Calculated properties

## low-temperature LaIr2Si2
DFT (PBEsol) results
calculated band gap: 0.00 eV
experiment: LaIr2Si2 (P4/nmm): band gap 0 eV (a metal, no gap)

## Na2NiC2 (P-3m1, no. 164)
hybrid DFT (HSE06) results
calculated least direct gap: 0.50 eV

## Ba2SrV2O8 (P21/m, no. 11)
a learned potential, which relaxed it where DFT didn't results
volume, as a learned potential alone relaxes it: 14.94 Å³ per atom
formation energy, as a learned potential alone relaxes it: -3.095 eV per atom
energy above rivals, as a learned potential alone relaxes it: 3 meV per atom

## Np3Pd2As2Te (R-3m, no. 166)
DFT (PBE) results
net magnetic moment: 1.62 μB/atom

## ordered TbSe0.5S1.5 (Cc, no. 9)
DFT (r2SCAN) results
formation energy: -1.95 eV/atom

## Tl3In3Se2S4 (R-3m, no. 166)
hybrid DFT (HSE06) results
calculated band gap: 0.90 eV

## LiH2AsO4 (P42cm)
r²SCAN+rVV10 results
calculated least direct gap: 4.73 eV

## K4Pb3Bi3Se10 (C2/m, no. 12)
r²SCAN+rVV10 results
remark: the magnetic order is undecided
largest atomic moment: 0.09 μB
magnetisation: 0.02 T
size of the spin polarisation at Fermi level: 30 %
lead of parallel spins over the best other order: 0.6 meV per magnetic atom